DFT results

DFT (LDA) predicts that TiAlB4 (P6/mmm, hexagonal) ((11-20)-plane biaxial strain: +3%) has a density of electronic states g(E) within roughly 0.4 eV on either side of the Fermi level of 0.219 states/eV per atom.

PET-MAD-S 1.6 (machine-learned potential) predicts that Al3B4N6As (R3m, rhombohedral) (+1.6% biaxial strain in (0001), no Poisson relaxation) has a ΔE vs. the undeformed cell of 7.604 meV per atom and an average in-plane normal stress (+ tensile, − compressive) of 8.201 GPa.

DFT (r2SCAN) gives CsGaBr6 (P1) an E_f of -1.2 eV per atom.

MACE-MPA-0 (machine-learned potential) predicts that Nb3Pd4Si4 (Immm, orthorhombic) has a V/N of 15 Å³/atom.

r2SCAN+D3(BJ) gives MgIn2S4 (P63mc, hexagonal) (-0.5% uniaxial deformation along [1-100]) a V/N of 23 Å³/atom. Experiment gives unstrained MgIn2S4 (Fd-3m) a volume of 21.80 Å³/atom (diffraction).

MACE-MPA-0 (machine-learned potential) predicts that Ca2Cu2ZnO2S2 (I4/mmm, tetragonal) has a bulk modulus K of 82 GPa.

mBEEF predicts that Ta11Cr (Cmmm) (at 16 GPa) has a density of electronic states g(E) within roughly 0.4 eV on either side of the Fermi level of 1.173 states/eV per atom.

DFT-PBEsol gives WCo7 (Fm-3m, cubic) (+2% biaxial strain in (001), no Poisson relaxation) a net magnetization of 1.0 μB per atom.

DD-r2SCANH gives VNO2F6 (Cmmm, orthorhombic) a theoretical min. direct gap of 7.829 eV.

hybrid DFT (HSE06) predicts that CdZn6Te7 (R3m, rhombohedral) has a theoretical min. direct gap of 1.910 eV.

DFT (r2SCAN) predicts that MgCd2SnO4 (Imm2, orthorhombic) (under 20 GPa pressure) has a theoretical electronic band gap of 0.0 eV.

HSE12s gives In2AgSb (Amm2, orthorhombic) a mean Fermi velocity ⟨v_F⟩ of 6.706 10⁵ m/s.

DFT (r2SCAN) predicts that ZnGaAlO4 (I-4) has a mass per unit volume of 4.311 g/cm3, an average nearest-neighbor distance of 1.810 angstrom, an a-axis length of 4.481 angstrom, a unit-cell parameter c of 8.674 angstrom and an O-site bond length averaged over the 3 nearest neighbours of 1.867 angstrom.

EV93 gives BaPbAu2As2 (P-3m1, trigonal) (keeping the BaCaAu2As2 lattice) a density of electronic states g(E) within roughly 0.2 eV on either side of the Fermi level of 0.117 states/eV per atom.

hybrid DFT (HSE06) gives NaNCO (R3m, rhombohedral) ((0001)-plane biaxial strain: +1.2%) a theoretical electronic band gap of 5.8 eV.

DFT (r2SCAN) predicts that Cs4Ag2PAs (Amm2, orthorhombic) ((100)-plane biaxial strain: +0.8%) has a V/N of 36 Å³/atom.

r2SCAN+rVV10 gives TaSn3S6Se2 (Pm, monoclinic) (remark: doubtful: it includes the strain energy of another functional's geometry) an E_f of -0.7 eV per atom.

DFT (LDA) gives ScIr2Co (P4/mmm, tetragonal) an E_f of -0.5 eV per atom.

DFT (r2SCAN) predicts that V4Al (Fmmm, orthorhombic) has a V/N of 14 Å³/atom.

MACE-MPA-0 (machine-learned potential) predicts that YFeIrSi2 (I-4m2, tetragonal) ((001)-plane biaxial strain: -1%) has a ΔE vs. the undeformed cell of 2.623 meV per atom and an average in-plane normal stress (+ tensile, − compressive) of -2.684 GPa.

DFT (r2SCAN) gives Ga7PAs6 (R3m, rhombohedral) a m_e* of 0.07 m₀.

hybrid DFT (HSE06) gives Au3Pd7 (C2/m, monoclinic) a theoretical electronic band gap of 0.0 eV.

rev-vdW-DF2 gives SbAlCl6 (C2/m, monoclinic) ((010)-plane biaxial strain: +0.5%) a V/N of 29 Å³/atom.

PBEsol+D3 predicts that Au2SnSb (P4/mmm, tetragonal) (+0.8% uniaxial deformation along [110]) has a density of electronic states g(E) within roughly 0.2 eV on either side of the Fermi level of 0.450 states/eV per atom and a mean Fermi velocity ⟨v_F⟩ of 11.25 10⁵ m/s.